As2 Ba1 Hf2 (I4/mmm, tetragonal) by HSE06 hybrid DFT (remark: without LO-TO splitting) => highest-frequency Γ mode without LO–TO splitting 215 cm⁻¹
zinc-blende GaN, +1.5% shear strain between [110] and [001] by DFT (PBEsol) (remark: without LO-TO splitting) => highest-frequency Γ mode without LO–TO splitting 539 cm⁻¹ [expt.: unstrained GaN (F-43m): highest zone-centre phonon 552 cm⁻¹]
In5P2As2Sb (Cm) by DFT (PBEsol) (remark: without LO-TO splitting) => highest-frequency Γ mode without LO–TO splitting 309 cm⁻¹
CsNbCl6 (R-3), at 8 GPa by DFT-LDA (remark: without LO-TO splitting) => highest-frequency Γ mode without LO–TO splitting 400 cm⁻¹
Be1 Te4 Zn3 (P-43m, cubic) by DFT (PBEsol) (remark: without LO-TO splitting) => highest-frequency Γ mode without LO–TO splitting 429 cm⁻¹
Cd3PBrI2 (Pm), +1.5% uniaxial strain along [010] by r2SCAN meta-GGA (remark: without LO-TO splitting) => highest-frequency Γ mode without LO–TO splitting 340 cm⁻¹
ordered Zr0.5Hf0.5C (R3m, rhombohedral) by CHGNet 0.3.0 (machine-learned potential) (remark: without LO-TO splitting) => highest-frequency Γ mode without LO–TO splitting 542 cm⁻¹
B20 RhSi (P213, cubic) by DFT (PBEsol) (remark: without LO-TO splitting) => highest-frequency Γ mode without LO–TO splitting 365 cm⁻¹
Ti5Al2 (C2/m), at 3 GPa by r2SCAN meta-GGA (remark: without LO-TO splitting) => highest-frequency Γ mode without LO–TO splitting 340 cm⁻¹
ordered In0.2Ga0.8Sb (R3m, rhombohedral), at 1.5 GPa by PET-OMAD-S (machine-learned potential) (remark: without LO-TO splitting) => highest-frequency Γ mode without LO–TO splitting 221 cm⁻¹
Al1 Nb1 (Fd-3m, cubic) by DFT-LDA (remark: without LO-TO splitting) => highest-frequency Γ mode without LO–TO splitting 315 cm⁻¹
Cu1 In1 Te2 (R3m, rhombohedral) by rev-vdW-DF2 (remark: without LO-TO splitting) => highest-frequency Γ mode without LO–TO splitting 178 cm⁻¹
Ni2 W1 (Immm, orthorhombic) by DFT (PBEsol) (remark: without LO-TO splitting) => highest-frequency Γ mode without LO–TO splitting 269 cm⁻¹
Pd2Ag2Al (I4/mmm), +3% shear strain between [100] and [001] by DFT (PBEsol) (remark: without LO-TO splitting) => highest-frequency Γ mode without LO–TO splitting 339 cm⁻¹
Al1 H1 O3 Sr2 (I4mm, tetragonal), -1.5% biaxial strain in the (110) plane by DFT (PBEsol) (remark: without LO-TO splitting) => highest-frequency Γ mode without LO–TO splitting 972 cm⁻¹
As1 Rh1 Ti1 (F-43m, cubic) by DFT (PBEsol) (remark: without LO-TO splitting) => highest-frequency Γ mode without LO–TO splitting 257 cm⁻¹